Within r2SCAN, TlV₃O₈ in P2₁/m, #11 is found to have a computed Eg of 1.98 eV.
Na2SnSe3 in P21/c was studied in HSE06, where its computed Eg equals 2.29 eV.
When Na2In2GeSe6 (Cc) is measured, the band gap is 2.47 eV (powder, UV-vis-NIR diffuse reflectance). Na₂In₂GeSe₆ in Cc, #9 was studied in HSE06, where its computed Eg equals 2.37 eV.
Measurements on MgSnO3 (phase not stated) find an optical gap of 3.38 eV (film, direct allowed, spray-deposited from 1:1 Mg:Sn solution, annealed at 500 C, Tauc plot). Within GW (G0W0 from r2SCAN), ilmenite-type magnesium metastannate in R-3, #148 (start: r²SCAN) is found to have a computed Eg of 5.45 eV.
Within r2SCAN, BaCrN₂ in P4/nmm, #129 is found to have a computed Eg of 0.00 eV.
BaRhAgH6 in F-43m was studied in HSE06, where its computed Eg equals 4.07 eV.
KPrMo₂O₈ in C2/c, #15 was studied in HSE06 (remark: 4f levels left out), where its computed Eg equals 4.90 eV.
NaCaVO₄ in Cmcm, #63 was studied in HSE06, where its computed Eg equals 5.32 eV.
Within r2SCAN, NiRhP₆ in C2/m, #12 is found to have a computed Eg of 0.00 eV.
Within HSE06, Li₁₇IrTa₁₈O₃₆ in P-3m1, #164 is found to have a computed Eg of 2.64 eV.
Hg3Zn2TeS4 in Imm2 was studied in HSE06, where its computed Eg equals 0.33 eV.
Within HSE06, SrPd₃O₆ in Cmmm, #65 is found to have a computed Eg of 1.03 eV.
Experiment gives LiZnPS4 (I-4) an optical gap of 3.38 eV (at an unstated temperature). Within HSE06, lithium zinc thiophosphate (LiZnPS₄) in I-4, #82 is found to have a computed Eg of 3.80 eV.
Within HSE06, Er₂OS₂ in P2₁/c, #14 (remark: 4f levels left out) is found to have a computed Eg of 3.64 eV.
Within HSE06, Zn₁₆MnHf₁₅O₄₈ in R3, #146 is found to have a computed Eg of 3.76 eV.
InAl2As3 in Cc was studied in an optimally tuned hybrid with spin-orbit coupling, where its computed Eg equals 2.07 eV.
Within r2SCAN+rVV10, AgCuZnGeTe₄ in I-4, #82 is found to have a computed Eg of 0.44 eV.
Ag8MnAl7Te16 in I-4 was studied in HSEsol, where its computed Eg equals 0.00 eV.
Experiment gives Sr3Al2O6 (Pa-3) a band gap of 6.3 eV. tristrontium aluminate (Sr₃Al₂O₆) in R-3m, #166 was studied in HSE06, where its computed Eg equals 4.91 eV.
In experiments on SbSiTe3 (R-3), the band gap is 0.6 eV (powder, optical absorption edge). SbSiTe₃ in R-3, #148 was studied in QSGW, where its computed Eg equals 0.84 eV.
Experimentally, BiSb3Te6 (alloy, R-3m) has a band gap of 0.17 eV (FTIR absorption edge). BiSb₃Te₆ in Cm, #8 was studied in HSE06, where its computed Eg equals 0.52 eV.
When TaPdTe5 (Cmcm) is measured, the band gap is 0 eV (layered orthorhombic, metallic, no gap). TaPdTe₅ in Cmcm, #63 was studied in r2SCAN+rVV10, where its computed Eg equals 0.00 eV.
MgCd₂Te₃ in Cc, #9 was studied in r2SCAN+rVV10, where its computed Eg equals 1.78 eV.
AlSiP₃ in Pnma, #62 was studied in r2SCAN, where its computed Eg equals 0.52 eV.
In the lab, Zn3Ta2O8 (C2/c) shows a band gap of 4.5 eV (powder, UV-Vis diffuse reflectance). Zn₃Ta₂O₈ in C2/c, #15 was studied in HSE06, where its computed Eg equals 5.52 eV.
Within HSE06, SrZr(BO3)2 in R-3 is found to have a computed Eg of 6.53 eV.
Within HSE06, CaLa₂Se₄ in I-42d, #122 is found to have a computed Eg of 2.63 eV.
Within HSE06, TiNbSbO₆ in P-1, #2 is found to have a computed Eg of 3.45 eV.
Within r2SCAN, K₄CdAs₂ in R-3m, #166 is found to have a computed Eg of 0.98 eV.
Th₃P₂Te in P-3m1, #164 was studied in r2SCAN, where its computed Eg equals 0.00 eV.
Sr₁₆Sc₁₅GaO₄₀ in Cm, #8 was studied in HSE06, where its computed Eg equals 5.40 eV.
Sn₁₁ReO₂₄ in Pmmm, #47 was studied in HSE06, where its computed Eg equals 1.13 eV.